Calculations on AgBa₃NaTe₃ (Pm3̄m) with DFT-r2SCAN yield a volume of 41.4 Å³/atom.

With HSEsol, we obtain for Na3Bi2(PO4)3 (P63/m) a volume of 13.5 Å³/atom.

With DFT-r2SCAN, we obtain for Gd₅KS₆ (C2/m) a volume of 22.8 Å³/atom.

Calculations on Ba₂P₂Zn (Ibam) with DFT-r2SCAN yield a volume of 28.7 Å³/atom.

With r2SCAN+rVV10, we obtain for AgGeLi₃ (P6̄m2) a volume of 18.4 Å³/atom.

With DFT-r2SCAN, we obtain for AlBBaO₄ (P3) a volume of 14.1 Å³/atom.

Calculations on Hf5Ir3B (P63/mcm) with DFT-r2SCAN yield a volume of 17.3 Å³/atom.

Calculations on FeSb₂ (iron diantimonide) (I4/mcm) with DFT-r2SCAN yield a volume of 20.5 Å³/atom. In experiments on FeSb2 (Pnnm), the volume is 20.32 Å³/atom (diffraction).

Calculations on EuS₅Zr₄ (R3̄m) with DFT-r2SCAN yield a volume of 19.2 Å³/atom.

With r2SCAN+U, we obtain for Fe₄O₅ (Cmcm) a volume of 10.1 Å³/atom. When Fe4O5 (Cmcm) is measured, the volume is 9.94 Å³/atom (diffraction).

Calculations on Cu₂Na₄S₃ (C2/m) with DFT-r2SCAN yield a volume of 22.9 Å³/atom.

Calculations on CaF₆NaY (P3) with r2SCAN+rVV10 yield a volume of 11.9 Å³/atom.